Computed values

Compound & Symmetry & Case & Functional & Remark & Valence band maximum below the vacuum level [eV] & lab value \\
\hline
As1 Ge1 Se1 & - & Al_Ge defect (site 2 of 2) in a sheet, sublattice concentration 1/8 & r²SCAN+D3(BJ) & - & 5.86 & - \\
3R-tungsten disulfide & No. 160 & two-dimensional structure, 4 layers thick & r²SCAN+rVV10 & doubtful & 5.08 & WS2 (R3m): ionisation energy = 5.74 eV (film, 1 layer) \\
As1 Br2 Pb2 Rb1 & No. 187 & (11-20) facet, slab thickness = 4.3 Å & r2SCAN & - & 4.46 & - \\
MgO & Fm-3m & (110) surface, 6.0 Å film & LDA & - & 5.00 & MgO (Fm-3m): ionisation energy = 6.7 eV (MIES) \\
monoclinic lithium metaborate & - & (010) facet, slab thickness = 6.6 Å & r2SCAN & - & 6.67 & - \\
GaAlP2 & P3m1 & (11-20) surface, 11.5 Å film & SCAN & - & 5.84 & - \\
silicon-III & - & (001) facet, H-terminated 6.7 Å slab & PBE & - & 4.39 & - \\
Al3 As3 Ga1 P1 & No. 160 & (11-20) facet, slab thickness = 8.0 Å & PBE & - & 5.36 & - \\
In2 S1 Se1 & No. 186 & two-dimensional structure, 2 layers thick & r2SCAN & doubtful & 6.28 & - \\
Pt1 Se4 Sn1 & No. 10 & two-dimensional structure, 4 layers thick & optB88-vdW & - & 5.48 & - \\
silver pertechnetate & No. 88 & (001) facet, slab thickness = 11.1 Å & LDA & - & 7.09 & - \\
Mo3 S8 W1 & No. 8 & two-dimensional structure, 2 layers thick & PBE & doubtful & 5.43 & - \\
1T-HfSe2 & P-3m1 & sheet, 2 layers & PBE & - & 5.72 & - \\
Ag5 Br2 Cl3 & No. 71 & (100) facet, slab thickness = 7.8 Å & LDA & - & 5.89 & - \\
F4 Mg1 Zn1 & No. 65 & (100) facet, slab thickness = 13.4 Å & PBE & - & 8.99 & - \\
Janus SnSSe & - & two-dimensional structure, 4 layers thick & HSE06@PBE & doubtful & 6.83 & - \\